First-principles data

At the GGA-PBEsol level, BAlN₂ (P4̄m2, No. 115) (-1.5% (001) biaxial strain, out-of-plane dimension fixed) shows an average electron effective mass of 0.43 m_e.
At the PBE+U level, Ni3TeO6 (R3) (spins ferromagnetic) shows a maximum site-projected spin moment of 1.672 μ_B. In experiments on Ni3TeO6 (R3), the ordered moment is 2.03 μB (for Ni, neutron powder diffraction).
According to GGA-PBE, a sheet of Sn4S3Se (remark: doubtful) has an ionization energy of 4.14 eV.
According to rSCAN, Fe4Co (R-3m) (-1.2% biaxial strain in the (0001) plane) (remark: doubtful) has a DOS near EF (about ±0.2 eV) of 1.548 states/eV per atom.